Calculated properties

Within DFT (PBEsol), FeS₈Ti₄ (F4̄3m) is found to have an enthalpy of formation of -1.2 eV/atom.
B2 potassium chloride (in the unit cell of TlCl) was studied in B3PW91, where its calculated bandgap energy equals 6.6 eV. As measured, unstrained KCl (phase not stated) has a band gap of 8.5 eV (77 K).
Within PET-OMAD-S (machine-learned potential), beta-NaFeO2-type zinc germanium nitride (biaxial ε_∥ = -1.5%, (001) plane) is found to have a mean atomic volume of 11 Å³/atom. As measured, unstrained ZnGeN2 (Pna21) has a volume of 11.40 Å³/atom (diffraction).
C₄GeSi₄Sn (Imm2) (biaxial ε_∥ = -3%, (001) plane) was studied in DFT (PBE) (remark: doubtful: the k-mesh, or the interpolation on it, may be too coarse), where its DOS within ~0.2 eV of E_F equals 0.149 states/eV per atom.
anatase TiO2 (I41/amd) was studied in DFT (r2SCAN), where its mean atomic volume equals 11 Å³/atom. Experimentally, it has a volume of 12.01 Å³/atom (diffraction).
AsB3O6 (C2) (+1% uniaxial strain along [001]) was studied in DFT (PBEsol), where its mean atomic volume equals 11 Å³/atom.
Within vdW-DF-cx, Cd2MgS3 (P3m1) is found to have an orientationally averaged effective hole mass (harmonic average) of 0.400 m_0.
Within DFT (PBE), C₂Ge₂Si₃Ta (Cmm2) (external pressure of 5 GPa) is found to have a DOS within ~0.2 eV of E_F of 0.333 states/eV per atom.
Ge₂HfO₈Zr (P2) (biaxial ε_∥ = -1%, (100) plane) was studied in DFT (r2SCAN), where its lattice constant a equals 5.459 Å, its b-axis length equals 5.393 Å, its c-axis lattice parameter equals 5.566 Å, its density equals 6.218 g/cm³, its average nearest-neighbor distance ⟨d_NN⟩ equals 1.903 Å and its d_min(Hf–first shell) equals 2.028 Å.
Within DFT (LDA), TiZn₂ (Fd3̄m) is found to have a lowest optical phonon frequency at Γ (imaginary shown as negative) of 103.5 cm⁻¹.
A sheet of BiSbSeTe₂ (+4% in-plane biaxial strain) was studied in DFT (PBE), where its orientationally averaged effective hole mass (harmonic average) equals 0.661 m_0, its E(ε) − E(0) equals 21.81 meV atom⁻¹ and its mean normal membrane stress (tension positive) equals 2.641 N/m.
AlB₂Sb₃ (Imm2) was studied in DFT (PBEsol), where its elastic-constant Debye temperature T_D equals 377.7 K.